{"formula": "V₃Ni₂", "sg": "I4/mmm", "case": "(110) slab, 3.5 Å thick film", "xc": "r2SCAN meta-GGA", "calculated band gap [eV]": 0.00}
{"formula": "alpha-SnS", "sg": "Pnma", "xc": "r2SCAN meta-GGA", "lattice constant a [Å]": 11.39, "lattice constant b [Å]": 3.955, "lattice constant c [Å]": 4.558, "experimental value": "a = 11.32, b = 4.05, c = 4.242 Å (diffraction, on the paper's own axes)"}
{"formula": "Ti3Cu4Al2", "sg": "P-3m1", "xc": "SevenNet-l3i5 (machine-learned potential)", "lowest optical phonon at the zone centre (negative if imaginary) [cm⁻¹]": 85.23}
{"formula": "Ru₂Ni₃AlSi₄", "sg": "Cmmm", "xc": "GGA-PBEsol", "remark": "doubtful: the cell and its end members may not have kept one structure", "energy of mixing from Ru2Ni3Al5 and Ru2Ni3Si5 in the Cmmm structure [meV/atom]": -50.54}
{"formula": "MgLaZnIn₂", "sg": "I4̄m2", "case": "(100) slab, 9.0 Å thick film", "xc": "r2SCAN+rVV10", "work function [eV]": 3.28}
{"formula": "BaSn₂Te₃", "sg": "P3̄m1", "case": "(101̄0) slab, 15.9 Å thick film", "xc": "optB88-vdW", "remark": "doubtful: it includes the strain energy of another functional's geometry", "surface energy [J/m²]": 0.46}
{"formula": "BaPtIn₂", "sg": "Cmcm", "xc": "r2SCAN meta-GGA", "density of states within about 0.2 eV of the Fermi level [states/eV per atom]": 0.441}
{"formula": "HgPbSSe", "sg": "P2/m", "xc": "MACE-MPA-0 (machine-learned potential)", "energy of formation [eV per atom]": -0.31}
{"formula": "PrCoGe3", "sg": "I4mm", "case": "(100) surface, 6.4 Å film", "xc": "GGA-PBEsol", "largest spin moment on one atom [μB]": 2.105}
{"formula": "kawazulite (Bi₂Te₂Se)", "case": "substitutional chlorine impurity at the tellurium site, sublattice concentration 1/14", "xc": "HSE06+D3(BJ)", "calculated widest gap near the Fermi level [eV]": 0.683, "calculated gap between filled and empty levels [eV]": 0.000, "experimental value": "Bi2Te2Se (R-3m): band gap 0.3 eV (n-type)"}
{"formula": "YZr3", "sg": "P63/mmc", "xc": "MGGAC", "density of states within about 0.2 eV of the Fermi level [states/eV per atom]": 0.740}
{"formula": "Sc₆InAl₅", "sg": "C2/m", "case": "substitutional gallium impurity at the aluminum site (site 3 of 3), sublattice concentration 1/10", "xc": "GGA-PBEsol", "density of states within about 0.4 eV of the Fermi level [states/eV per atom]": 0.553}
{"formula": "Zr₆NbAu", "sg": "C2/m", "case": "substitutional gallium impurity at the gold site, sublattice concentration 1/4", "xc": "r2SCAN meta-GGA", "lattice constant a [Å]": 6.679, "lattice constant b [Å]": 6.672, "lattice constant c [Å]": 8.384, "mean distance from the doped site to its 8 nearest neighbours [Å]": 2.939, "change in volume per atom [%]": -0.263}
{"formula": "Sc2Au3Ag", "sg": "P4mm", "xc": "PET-OMAD-S (machine-learned potential)", "lowest optical phonon at the zone centre (negative if imaginary) [cm⁻¹]": 67.61}
{"formula": "monoclinic YNbO₄", "case": "substitutional lead impurity at the niobium site, sublattice concentration 1/4", "xc": "GGA-PBEsol", "calculated widest gap near the Fermi level [eV]": 2.564, "calculated gap between filled and empty levels [eV]": 0.000, "experimental value": "undoped YNbO4 (C2/c): band gap 4.4 eV (transmittance)"}
{"formula": "Nb₃WAl₂C₂", "sg": "P3m1", "case": "neutral interstitial nitrogen, 32-atom supercell", "xc": "r2SCAN+rVV10", "density of states within about 0.4 eV of the Fermi level [states/eV per atom]": 0.361}
{"formula": "Y3MnAl3Si2", "sg": "P-62m", "case": "Sc substituting for Y, 1 in 9", "xc": "r2SCAN meta-GGA", "remark": "not the ground state", "density of states within about 0.4 eV of the Fermi level [states/eV per atom]": 0.411, "spin polarisation near the Fermi level [%]": -21.04, "net spin moment of the cell [μB]": 6.787, "largest spin moment on one atom [μB]": 2.867}
{"formula": "cubic BaZrO₃", "sg": "Pm3̄m", "case": "substitutional silicon impurity at the oxygen site, Si doping level: 8.33%", "xc": "DD-PBE0", "remark": "doubtful", "calculated widest gap near the Fermi level [eV]": 1.844, "experimental value": "undoped BaZrO3 (Pm-3m): band gap 5.02 eV (powder, diffuse reflectance)"}
{"formula": "Mo₂SSeTe₂", "sg": "C2/m", "case": "nanosheet, 2 layers thick", "xc": "rev-vdW-DF2", "calculated band gap [eV]": 0.47}
{"formula": "LaAl₂Si₂", "sg": "I4/mmm", "case": "neutral silicon on the aluminum site, 45-atom supercell, referenced to the pure elements", "xc": "MACE-MPA-0 (machine-learned potential)", "defect formation energy [eV]": 0.53}
{"formula": "Hf₄CuZn₃", "sg": "P4/mmm", "case": "neutral hafnium-site vacancy (14-fold site), 32-atom supercell, referenced to the pure elements", "xc": "GGA-PBEsol", "defect formation energy [eV]": 1.95}
{"formula": "Cs₂ZnSi", "sg": "Cmcm", "case": "neutral interstitial copper, 32-atom supercell", "xc": "HSE06 hybrid DFT", "calculated widest gap near the Fermi level [eV]": 0.583, "calculated gap between filled and empty levels [eV]": 0.583, "net spin moment of the cell [μB]": 1, "largest spin moment on one atom [μB]": 0.057}
{"formula": "TaMoS₃Se", "sg": "P3m1", "case": "neutral molybdenum-site vacancy (next to 3 S and 3 Se), 36-atom supercell, referenced to the pure elements", "xc": "r2SCAN+rVV10", "defect formation energy [eV]": 5.95}
{"formula": "HfPdAu₂", "sg": "Pmmn", "case": "(001) slab, 15.0 Å thick film", "xc": "HSE06 hybrid DFT", "remark": "doubtful: it includes the strain energy of another functional's geometry", "surface energy [J/m²]": 1.43}
{"formula": "SnSi₂Ge₃", "sg": "P6₃mc", "xc": "DFT-LDA", "calculated gap between filled and empty levels [eV]": 0.000}
{"formula": "BaCuAs", "sg": "I4₁md", "xc": "rev-vdW-DF2", "remark": "doubtful: the gap is so narrow that the bands may be crossed or inverted", "calculated band gap [eV]": 0.06}
{"formula": "ScAgSnS₄", "sg": "Imma", "case": "substitutional bismuth impurity at the tin site, sublattice concentration 1/4", "xc": "r2SCAN+D3(BJ)-ATM", "remark": "doubtful", "calculated widest gap near the Fermi level [eV]": 0.603}
{"formula": "La2YIn3Se6", "sg": "C2/m", "xc": "GGA-PBEsol", "energy of formation [eV per atom]": -1.30}
{"formula": "Sr2N2I", "sg": "P-1", "xc": "GGA-PBEsol", "remark": "doubtful: it relaxed to a cell whose proportions differ from the given one's by over 8%", "density of states within about 0.4 eV of the Fermi level [states/eV per atom]": 0.400}
{"formula": "chalcopyrite MgGeAs₂", "case": "substitutional cobalt impurity at the germanium site, sublattice concentration 1/10", "xc": "r2SCAN meta-GGA", "lattice constant a [Å]": 5.955, "lattice constant c [Å]": 11.04, "mean distance from the doped site to its 4 nearest neighbours [Å]": 2.318, "change in volume per atom [%]": -0.752}
{"formula": "MgTbNi", "sg": "Cmcm", "xc": "HSEsol", "density of states within about 0.2 eV of the Fermi level [states/eV per atom]": 0.501, "spin polarisation near the Fermi level [%]": -2.06, "largest spin moment on one atom [μB]": 6.089}
{"formula": "full-Heusler MnCo₂Al", "case": "substitutional iron impurity at the manganese site, sublattice concentration 1/8", "xc": "GGA-PBEsol", "substitution energy [eV]": -0.04}